Computed values

1. zinc-blende stannous sulfide: rVV10 volume 34.7 Å³/atom [lab value: SnS (Pnma): volume 24.31 Å³/atom (diffraction)]